Computed values

Compound; Space group; Case; Theory; Remark; Result; observed
AgCrTeF2; P4/mmm; two-up, one-down spin sequence; DFT-PBEsol; -; net magnetic moment μ 0.23 μB per atom; -
TiCoPtAl; Pmma; +0.75% uniaxial strain parallel to [010]; SevenNet-0 (machine-learned potential); -; "energy difference ΔE with respect to the unstrained lattice 0.236 meV/atom; tension-positive uniaxial stress 0.710 GPa"; -
W4CuAgGa2; Pm; (001) plane strained biaxially by +1.5%; hybrid DFT (HSE06); -; atomic volume 15.8 A^3/atom; -
Sc3GaAl4N8; Cm; -; r2SCAN+rVV10; -; calculated energy band gap 3.63 eV; -
CaLa2CoO6; R-3; -; HSE12; -; maximum atom-resolved spin moment 1.080 Bohr magnetons; -
Sr2BiI; P4/mmm; -; DFT (r2SCAN); without LO-TO splitting; highest optical phonon frequency at Γ 130 cm⁻¹; -
alpha-N; Pa-3; P = 4 GPa; DFT (r2SCAN); -; calculated energy band gap 7.18 eV; N2 (Pa-3): optical gap 8.5 eV (film, 6 K, VUV absorption)
Pb2Y2ZnW2O12; R-3; under biaxial strain of +1% in the (0001) plane, other dimensions fixed; DFT-PBEsol; -; "hole effective mass (harmonic mean over directions) 0.952 m_0; energy difference ΔE with respect to the unstrained lattice 2.295 meV/atom; average in-plane stress (tensile positive) 3.312 GPa"; -
CdZrN2; I41/amd; -; DFT (r2SCAN); -; bulk modulus B0 182 GPa; -
TaWCu2Rh2; Imm2; -; DFT-PBEsol; without LO-TO splitting; highest optical phonon frequency at Γ 399 cm⁻¹; -
Sc4CoPd2Zn; R-3m; -; r2SCAN+rVV10; -; ΔHf -0.61 eV atom⁻¹; -
TlAlPo2; I4/mcm; -; hybrid DFT (HSE06); -; "calculated minimum vertical band gap 0.705 eV; optical transition energy (median) 3.697 eV"; -
TaTiIr10; Pmmm; -; DFT (r2SCAN); -; DOS within ~0.4 eV of EF 0.715 states/eV per atom; -
La4AlSiNO8; P21/c; -; DFT-PBEsol; -; elastic Debye temperature θD 422.2 K; -
Ni2Al3; P63/mmc; at 6 GPa; MS-B86bl; -; atomic volume 14.0 A^3/atom; -
Co4Ga; I4/m; -; DFT-PBEsol; -; net magnetic moment μ 1.04 μB per atom; -